DFT results

With rev-vdW-DF2, we obtain for Ga3B3N4Sb2 (space group P-6m2) a volume of 17 Å^3/atom.
Calculations on ordered Ta0.25Nb0.75P (space group C2) (+1.5% (010) biaxial strain) with PET-OMAD-S (machine-learned potential) yield a volume of 16 Å^3/atom.
With r2SCAN+rVV10, we obtain for Cr (space group Im-3m) (remark: doubtful) a volume of 11 Å^3/atom. Measurements on it find a volume of 11.99 Å³/atom (diffraction).
Calculations on CaMnP2O7 (calcium manganese pyrophosphate) (space group P-1) with PBE+U yield a volume of 12 Å^3/atom. Experimentally, it has a volume of 11.81 Å³/atom (diffraction).